Calculated properties

| Crystal | Space group | Case | lab value | Functional | Remark | Result |
|---|---|---|---|---|---|---|
| fergusonite NbLaO4 | - | - | - | HSEsol | - | energy of formation -3.34 eV per atom |
| rutile SnO2 | - | - | longitudinal speed of sound = 7.02 km/s (rutile), transverse speed of sound = 3.4 km/s (cassiterite, mean value for mineral), Debye temperature = 570 K | r²SCAN | - | longitudinal speed of sound 7.01 km/s; transverse speed of sound 3.78 km/s; Debye temperature 533 K |
| pyrite-type RhSe2 | Pa-3 | - | - | BEEF-vdW | - | net moment 0.00 μB per atom |
| AlSc2 | P63/mmc, hexagonal | - | - | revTPSS | - | energy of formation -0.36 eV per atom |
| fcc Ir | - | - | longitudinal speed of sound = 5.416 km/s (cubic, 0 K), transverse speed of sound = 3050 m/s (fcc), Debye temperature = 420 K (low-temperature value) | rVV10 | - | longitudinal speed of sound 5.28 km/s; transverse speed of sound 3.10 km/s; Debye temperature 413 K |
| tetragonal BiOCl | P4/nmm, tetragonal | on the r2SCAN+rVV10 structure | band gap = 3.22 eV | evGW0 | - | calculated band gap 4.16 eV |
| IrNa2O3 | C2/m, monoclinic | - | a = 5.427, b = 9.395, c = 5.614 Å (monoclinic honeycomb, single crystal, x-ray diffraction, on the paper's own axes) | MS2 | - | lattice constant a 5.463 Å; lattice constant b 9.439 Å; lattice constant c 5.550 Å; cell angle β 109.56 degrees |
| Rb3Sb2Br9 | P-3m1, trigonal | - | volume = 37.89 Å³/atom (diffraction) | r²SCAN | - | volume 37.1 Å³ per atom |
| Ag5IO6 | R-3c | - | - | HSE | - | energy of formation -0.14 eV per atom |
| SrNa2GeS4 | R3c, rhombohedral | - | - | r2SCAN+rVV10 | - | energy of formation -1.40 eV per atom |
| tetragonal Pb2CsBr5 | - | - | - | revPBE+D3 | - | isotropic shear modulus 9.33 GPa; isotropic Young's modulus 23.1 GPa; isotropic Poisson's ratio 0.237; elastic constant C11 32.6 GPa; elastic constant C12 19.4 GPa; elastic constant C13 7.6 GPa |
| wurtzite ZnO | P63mc, hexagonal | - | zone-centre TO phonon = 46.7 meV (A1) | B3LYP | the highest polar mode's | TO phonon at Γ 381 cm⁻¹ |